DFT results

Task: estimate the HSE06 result for CaYCuS3 (C2/m).
Answer: softest optical mode frequency at q = 0 (negative if unstable) 34.00 cm⁻¹

Q: What does r²SCAN give for SnSiC (P-3m1)?
A: The lattice parameter along the a axis is 3.654 Å, the unit-cell edge length c is 9.273 Å, the mass per unit volume is 4.920 g cm⁻³, the average distance from each atom to its closest neighbor is 2.034 Å, the minimum first-shell coordination distance d_min of C is 1.562 Å and the first-shell C bond distance (max.) is 1.562 Å.

Q: What does r²SCAN give for TaRh2Zn (P4/mmm)?
A: The mass per unit volume is 12.88 g cm⁻³, the average distance from each atom to its closest neighbor is 2.649 Å, the lattice parameter along the a axis is 2.970 Å, the unit-cell edge length c is 6.605 Å and the ⟨dNN⟩ (Ta site, 12-fold coordination) is 2.802 Å.

Task: estimate the r2SCAN+SOC result for TaSi3CGe3 (R3m).
Answer: ΔHf 0.2 eV/atom

Task: estimate the SevenNet-l3i5 (machine-learned potential) result for Ta3W2Co (P4/mmm).
Answer: volume per atom 16 Å3/atom

Task: estimate the PET-OMat-S+D3(BJ) (machine-learned potential) result for KLi2As (R3m).
Answer: elastic constant C44 2.17 GPa and Poisson's ratio from the Hill-averaged bulk and shear moduli 0.259

Q: What does N12 give for RhInBr6 (C2)?
A: The average ε∞ is 4.728 and the directionally averaged long-wavelength refractive index is 2.174.

Task: estimate the PBEsol+D3 result for magnesium germanium nitride (R-3m) (uniaxial strain ε = +1% along [11-20]).
Answer: volume per atom 10 Å3/atom

Task: estimate the PET-OMat-S (machine-learned potential) result for Ca2PtAuP2 (Amm2).
Answer: volume per atom 21 Å3/atom

Q: What does PBEsol give for AgMnAlTe3 (P1)?
A: The volume per atom is 30 Å3/atom.

Task: estimate the r²SCAN result for In4GaAsP4 (R3m).
Answer: directionally averaged hole effective mass (harmonic mean) 0.161 m_0

Task: estimate the r2SCANh result for Pb2CdS3 (Immm).
Answer: theoretical direct band gap 1.955 eV

Task: estimate the PBEsol result for Ba2HfS2Se2 (I4/mmm) (biaxially strained by -1.2% in the (001) plane).
Answer: theoretical E_gap 0.4 eV

Q: What does PBEsol give for MnAlSn (I4mm)?
A: The elastic constant C33 is 197.1 GPa, the elastic constant C44 is 119.8 GPa, the Poisson's ratio from the Hill-averaged bulk and shear moduli is 0.232, the longitudinal sound velocity vl (polycrystalline) is 5.905 km/s, the S-wave velocity of the polycrystalline material is 3.487 km/s and the Debye temperature from elastic constants is 465.7 K.

Q: What does r²SCAN give for scheelite-type scandium vanadate (biaxially strained by -0.75% in the (001) plane)?
A: The volume per atom is 10 Å3/atom.
In experiments on unstrained ScVO4 (I41/amd), the volume is 11.72 Å³/atom (diffraction).

Q: What does r²SCAN give for K3NaC4N4 (Pm)?
A: The ΔHf is -0.3 eV/atom.

Task: estimate the DD-RSH-CAM result for Ba2ZnO3 (C2/c).
Answer: theoretical direct band gap 5.784 eV

Q: What does r²SCAN give for Li3H3I2ClBr3 (Cm) ((001) plane strained biaxially by +1%, remaining dimensions unchanged)?
A: The E_strained − E_unstrained is 0.471 meV atom⁻¹ and the average in-plane stress (tensile positive) is 0.289 GPa.

Task: estimate the r²SCAN result for Sn4Se7S (R3m) (remark: doubtful).
Answer: directionally averaged hole effective mass (harmonic mean) 0.680 m_0

Task: estimate the r2SCAN+rVV10 result for ZrTi3Zn2N2 (Pm).
Answer: volume per atom 14 Å3/atom

Task: estimate the HSE06 result for ZrW2C (P63/mmc) (remark: without LO-TO splitting).
Answer: highest optical phonon frequency at Γ 680 cm⁻¹

Q: What does rev-vdW-DF2 give for niobium monosulfide (P-6m2) (biaxially strained by -2% in the (10-10) plane)?
A: The softest optical mode frequency at q = 0 (negative if unstable) is 371.8 cm⁻¹.

Task: estimate the r²SCAN result for SrCaHf2N4 (P4mm) (biaxially strained by +0.8% in the (001) plane).
Answer: theoretical direct band gap 2.013 eV

Task: estimate the r2SCAN+D3(BJ) result for Rb5CuSb2 (R-3m).
Answer: directionally averaged hole effective mass (harmonic mean) 1.236 m_0

Task: estimate the AM05 result for CaHgSe2 (R-3m) (remark: doubtful: the cell is unstable against strain in DFT).
Answer: elastic constant C44 17.58 GPa, Poisson's ratio from the Hill-averaged bulk and shear moduli 0.347, longitudinal sound velocity vl (polycrystalline) 3.641 km/s, S-wave velocity of the polycrystalline material 1.761 km/s and Debye temperature from elastic constants 202.6 K

Task: estimate the PBEsol result for ZrMoN (Pmn21) (remark: without LO-TO splitting).
Answer: highest optical phonon frequency at Γ 576 cm⁻¹

Q: What does HISS give for ScHf3N4 (Pm-3m)?
A: The mean density of states in a window of roughly ±0.2 eV centred on EF is 0.189 states/eV per atom.

Q: What does PBE0 give for LiPbSeI (R3m)?
A: The theoretical E_gap is 2.8 eV.

Task: estimate the r²SCAN result for La2Si2O7 (C2/m) (remark: doubtful).
Answer: directionally averaged hole effective mass (harmonic mean) 2.315 m_0

Q: What does PBEsol give for Tl2PdCl3Br (Amm2) (+1.6% uniaxial strain along [001], other dimensions held) (remark: without LO-TO splitting)?
A: The highest optical phonon frequency at Γ is 327 cm⁻¹.

Task: estimate the PET-MAD-S 1.6+D3(BJ) (machine-learned potential) result for Rb2PbZnF6 (Fm-3m).
Answer: GH 21.15 GPa, modulus of elasticity (Hill average) 56.84 GPa, elastic constant C11 115.3 GPa, elastic constant C12 33.31 GPa, elastic constant C44 13.12 GPa and Poisson's ratio from the Hill-averaged bulk and shear moduli 0.344

Task: estimate the LDA result for YAgGa (P63/mmc).
Answer: mean density of states in a window of roughly ±0.2 eV centred on EF 0.567 states/eV per atom